Calculated properties

PBE+D3(BJ) run on TaMoS3Se (P3m1) finished: formation enthalpy = -1.00 eV/atom
DFT-PBE run on CdZnSeTe (Pmm2), biaxial ε_∥ = -1%, (001) plane finished: computed smallest valence-to-conduction band gap at the same k-point = 0.703 eV
DFT-PBE run on Na2TaNbO6 (P4/m) finished: formation enthalpy = -2.60 eV/atom
DFT-PBE run on GeSiO4 (P21) finished: V/N = 16.1 Å^3/atom
DFT-PBE run on Ba2TiNbO6 (P4/mmm), on the lattice of Sr2TiNbO6 finished: density of states N(E) averaged over approximately E_F ± 0.2 eV = 0.187 states/eV per atom
LAK run on K2AuSbCl6 (Fm-3m) (remark: doubtful: it includes the strain energy of another functional's geometry) finished: formation enthalpy = -1.35 eV/atom
SevenNet-0 (machine-learned potential) run on GdPtBi (P42/mmc) finished: bulk modulus B_0 = 91 GPa
PBE+D3(BJ) run on SbSI (P21/m), -1.5% uniaxial strain parallel to [100] finished: uniaxial stress (tension positive) = -0.479 GPa
PBE0 run on 1T-HfS2 (P-3m1) finished: computed electronic band gap = 2.49 eV; vs experimental value: band gap 1.96 eV (1T octahedral layered)
revPBE run on AlSbO3 (Pm-3m) finished: Voigt–Reuss–Hill shear modulus = 107.4 GPa, Hill-averaged Young's modulus = 268.5 GPa, c11 = 298.6 GPa, c12 = 119.7 GPa, c44 = 121.3 GPa
DFT-PBEsol run on Li2CoGeO4 (P2/m) finished: V/N = 8.8 Å^3/atom
DFT (r2SCAN) run on schiavinatoite (BNbO4) finished: formation enthalpy = -2.80 eV/atom
PBEsol+SOC run on TaNbC2 (R-3m), biaxial ε_∥ = +3.6%, (0001) plane finished: density of states N(E) averaged over approximately E_F ± 0.2 eV = 0.375 states/eV per atom, mean magnitude of the group velocity on the Fermi surface = 6.956 10⁵ m/s
vdW-DF-cx run on IrNi2GeSi2 (Pm) finished: V/N = 12.9 Å^3/atom
PBE+U run on Rb3NiF6 (P-1) finished: maximum local spin moment = 2.330 μB
HSE06@PBE run on hexagonal GaN, biaxial ε_∥ = +3%, (0001) plane finished: computed electronic band gap = 2.77 eV; vs experimental value: unstrained GaN (2H, P63mc): band gap 3.4 eV
GW (G0W0@PBEsol) run on Tl3SbS3 (R3m), shear strain of +6.75% between the [0001] and [1-100] directions finished: computed smallest valence-to-conduction band gap at the same k-point = 1.655 eV
DFT (LDA) run on PbFe2ZrO6 (R3) (remark: doubtful: it includes the strain energy of another functional's geometry) finished: formation enthalpy = -2.11 eV/atom
DFT (r2SCAN) run on CoNi3Si8 (Pm-3m), biaxial ε_∥ = +0.5%, (001) plane finished: V/N = 12.8 Å^3/atom
HSE06@PBE run on Cs2TlBiBr6 (Fm-3m), biaxial ε_∥ = -0.8%, (001) plane finished: computed electronic band gap = 2.14 eV
DFT-PBEsol run on TiZrC2 (P4/nmm), in the HfZrC2 lattice finished: ⟨d_NN⟩ = 2.221 Å, mean Ti-site bond distance (CN = 6) = 2.286 Å
HSE06@PBE run on Sn3GeS4, sheet finished: computed electronic band gap = 1.67 eV
DFT (LDA) run on SnSi9 (I-4) finished: V/N = 20.6 Å^3/atom
DFT (r2SCAN) run on HfTiS4 (P21/m) finished: first-shell ⟨d⟩ at the S site = 2.547 Å
DFT-PBE run on L12 Ni3Ge (Pm-3m) finished: computed electronic band gap = 0.00 eV
DFT-PBEsol run on B6N5P (Cm), biaxial ε_∥ = +1%, (010) plane finished: E_strain = 3.311 meV per atom, average in-plane normal stress (+ tensile, − compressive) = 8.056 GPa
vdW-DF run on Sr2LaRuO6 (R-3), biaxial ε_∥ = -3%, (11-20) plane (remark: doubtful: the gap is so narrow that the bands may be inverted) finished: electron band mass = 0.80 mₑ
DFT (LDA) run on InGa2AlAs4 (Cm), +1.5% uniaxial strain parallel to [001] finished: longest As bond length in the first coordination shell = 2.604 Å, average transverse strain = -0.378 %
DFT-PBEsol run on Fe2Si3 (P-4c2), +0.75% uniaxial strain along [100] finished: computed electronic band gap = 0.21 eV
DFT (LDA) run on Mg5S4Se (Imm2) finished: electron band mass = 0.22 mₑ
DFT (LDA) run on h-BN (P63/mmc) finished: V/N = 8.6 Å^3/atom; vs experimental value: volume 9.04 Å³/atom (diffraction)
rev-vdW-DF2 run on Pt3Se4Te2 (P3m1), biaxial ε_∥ = +2%, (0001) plane (remark: doubtful) finished: E_strain = 8.566 meV per atom